Calculated properties

[optB88-vdW] tetradymite-type Sb2SeTe2 (remark: without LO-TO splitting): highest phonon wavenumber at q = 0 (without LO–TO splitting) = 173 1/cm; vs expt.: highest zone-centre phonon 168 cm⁻¹ (rhombohedral tetradymite-type, 300 K, polarised micro-Raman)
[PBEsol] Ag2GeTe3 (space group No. 44) (remark: without LO-TO splitting): highest phonon wavenumber at q = 0 (without LO–TO splitting) = 220 1/cm
[SevenNet-l3i5 (machine-learned potential)] BaAg2Cl8 (space group No. 97) (remark: without LO-TO splitting): highest phonon wavenumber at q = 0 (without LO–TO splitting) = 292 1/cm
[PET-MAD-S 1.6 (machine-learned potential)] BaHgPH (space group No. 129) (remark: without LO-TO splitting): highest phonon wavenumber at q = 0 (without LO–TO splitting) = 777 1/cm
[PBEsol] K2ThAu2Te4 (space group No. 12) (remark: without LO-TO splitting): highest phonon wavenumber at q = 0 (without LO–TO splitting) = 155 1/cm
[PBEsol] MgAg2SiS4 (space group I-42m), at 4 GPa (remark: without LO-TO splitting): highest phonon wavenumber at q = 0 (without LO–TO splitting) = 523 1/cm
[PET-OMAD-S (machine-learned potential)] Ag2CdSiSe4 (space group No. 121) (remark: without LO-TO splitting): highest phonon wavenumber at q = 0 (without LO–TO splitting) = 397 1/cm
[r2SCAN] SrH2PbO2BrCl (space group No. 8) (remark: without LO-TO splitting): highest phonon wavenumber at q = 0 (without LO–TO splitting) = 3766 1/cm
[HSE06] K2NiF4-type dicalcium silicate (space group No. 139), sheared by +4.5% between the [001] and [100] axes (remark: without LO-TO splitting): highest phonon wavenumber at q = 0 (without LO–TO splitting) = 741 1/cm
[WC] NiAs-type PtSn, biaxial ε∥ = -0.8%, (11-20) plane (remark: without LO-TO splitting): highest phonon wavenumber at q = 0 (without LO–TO splitting) = 192 1/cm
[rVV10] Ti2Mo2Se5Te3 (space group No. 156), biaxial ε∥ = +2%, (0001) plane (remark: without LO-TO splitting): highest phonon wavenumber at q = 0 (without LO–TO splitting) = 299 1/cm
[r2SCAN] CdZn5Se6 (space group No. 115) (remark: without LO-TO splitting): highest phonon wavenumber at q = 0 (without LO–TO splitting) = 239 1/cm
[PBEsol] ScIn2GaN4 (space group No. 156) (remark: without LO-TO splitting): highest phonon wavenumber at q = 0 (without LO–TO splitting) = 668 1/cm
[HISS] nickel monosilicide (space group No. 71) (remark: doubtful: it relaxed to a cell whose proportions differ from the given one's by over 8%; without LO-TO splitting): highest phonon wavenumber at q = 0 (without LO–TO splitting) = 507 1/cm; vs expt.: NiSi (Pnma): highest zone-centre phonon 398 cm⁻¹ (film, Raman scattering at room temperature)
[HSE06] BaPdZn2Si (space group No. 107), sheared by +3% between the [110] and [001] axes (remark: without LO-TO splitting): highest phonon wavenumber at q = 0 (without LO–TO splitting) = 268 1/cm
[PBEsol] BaAlGaSe4 (space group Ama2), +1.5% uniaxial strain along [001] (remark: without LO-TO splitting): highest phonon wavenumber at q = 0 (without LO–TO splitting) = 379 1/cm
[r2SCAN] In3AlAs4 (space group R3m), +1.6% uniaxial strain along [11-20] (remark: without LO-TO splitting): highest phonon wavenumber at q = 0 (without LO–TO splitting) = 357 1/cm
[r2SCAN] Pb5Sn3Se8 (space group R-3m), on the lattice of Cd5Sn3Se8 (remark: without LO-TO splitting): highest phonon wavenumber at q = 0 (without LO–TO splitting) = 184 1/cm
[HSEsol] SrPdZnAl2 (space group No. 107) (remark: without LO-TO splitting): highest phonon wavenumber at q = 0 (without LO–TO splitting) = 277 1/cm
[HSE06] Hg4LaCd (space group No. 123), using the Mg4LaCd cell parameters (remark: without LO-TO splitting): highest phonon wavenumber at q = 0 (without LO–TO splitting) = 101 1/cm
[r2SCAN] InB3P4 (space group No. 160), at 10 GPa (remark: without LO-TO splitting): highest phonon wavenumber at q = 0 (without LO–TO splitting) = 863 1/cm
[PET-OMat-S (machine-learned potential)] Nb3MoRu2 (space group No. 123) (remark: without LO-TO splitting): highest phonon wavenumber at q = 0 (without LO–TO splitting) = 238 1/cm
[PET-OMat-S (machine-learned potential)] Cs4Na2Li2TeSe3 (space group No. 42) (remark: without LO-TO splitting): highest phonon wavenumber at q = 0 (without LO–TO splitting) = 264 1/cm
[MACE-MPA-0 (machine-learned potential)] SrNi2Si2N (space group I4/mmm) (remark: without LO-TO splitting): highest phonon wavenumber at q = 0 (without LO–TO splitting) = 697 1/cm
[r2SCAN] K3LuNb2O8 (space group No. 164) (remark: without LO-TO splitting): highest phonon wavenumber at q = 0 (without LO–TO splitting) = 897 1/cm
[PBEsol] Ti6RuTe2 (space group P-62m) (remark: without LO-TO splitting): highest phonon wavenumber at q = 0 (without LO–TO splitting) = 305 1/cm
[r2SCAN] α-TiAu, +0.8% uniaxial deformation along [001] (remark: without LO-TO splitting): highest phonon wavenumber at q = 0 (without LO–TO splitting) = 286 1/cm
[PET-OMat-S (machine-learned potential)] AgHg2GaS4 (space group I-42m), -1% biaxial strain in the (001) plane (remark: without LO-TO splitting): highest phonon wavenumber at q = 0 (without LO–TO splitting) = 309 1/cm
[PET-OMAD-S (machine-learned potential)] Zn4Pt2InAl (space group No. 187) (remark: without LO-TO splitting): highest phonon wavenumber at q = 0 (without LO–TO splitting) = 295 1/cm
[PBEsol] K2Pb2Se3 (space group No. 12) (remark: without LO-TO splitting): highest phonon wavenumber at q = 0 (without LO–TO splitting) = 158 1/cm
[SevenNet-0 (machine-learned potential)] Zr2Zn3Si (space group No. 25), using the Zr2Zn3Ga cell parameters (remark: without LO-TO splitting): highest phonon wavenumber at q = 0 (without LO–TO splitting) = 337 1/cm
[r2SCAN] Sn3Ge2C (space group No. 119), +1% uniaxial deformation along [001] (remark: without LO-TO splitting): highest phonon wavenumber at q = 0 (without LO–TO splitting) = 452 1/cm